First-principles data

Rh2Si (No. 62)
functional: r²SCAN+D4
magnetization M: 0.0 μ_B/atom

gray antimony (Sb)
functional: vdW-DF3-opt2
calculated band gap: 0.0 eV
expt.: Sb (amorphous): band gap = 0.1 eV

Na2CdGe2Se6 (No. 9)
functional: SCAN
lattice parameter a: 7.605 Å
unit-cell edge length b: 13.255 Å
c: 12.176 Å
angle between the a and c axes: 98.44 degrees

hexagonal yttrium disilicide
functional: DFT (r2SCAN)
E_f: -0.5 eV per atom

xenotime-type lutetium phosphate
functional: PBEsol, Reuss's bound at 300 K, on the crystal relaxed again in that
compression modulus: 146 GPa
expt.: bulk modulus = 184 GPa (powder, high-pressure X-ray diffraction)

Sr2CaWO6 (P21/c)
functional: vdW-DF3-opt2
E_f: -3.0 eV per atom

Cd2Re2O7 (No. 227)
functional: HSE06+D3
E_f: -1.3 eV per atom

Be3Al2Si6O18 beryl
functional: DFT (LDA)
lattice parameter a: 9.157 Å
c: 9.180 Å
expt.: a = 9.206, c = 9.205 Å (beryl, X-ray diffraction)

inverse spinel iron orthotitanate (No. 74)
functional: LAK
calculated band gap: 0.0 eV
expt.: Fe2TiO4 (Fd-3m): band gap = 2.12 eV

Ba2CuTeO6 (C2/m)
functional: r²SCAN+rVV10
remark: with HSE06's ε∞
frequency of the highest optical mode at Γ with LO–TO splitting: 733 cm^-1

Tl2Te3 (dithallium tritelluride) (No. 9)
functional: BLYP
remark: it relaxed far from the starting structure
lattice parameter a: 13.080 Å
unit-cell edge length b: 7.379 Å
c: 11.264 Å
angle between the a and c axes: 123.35 degrees

helvine (Be3Mn4Si3O12S)
functional: DFT (r2SCAN)
elastic stiffness coefficient c33: 169 GPa
elastic stiffness coefficient c44: 54.2 GPa
elastic stiffness coefficient c66: 54.2 GPa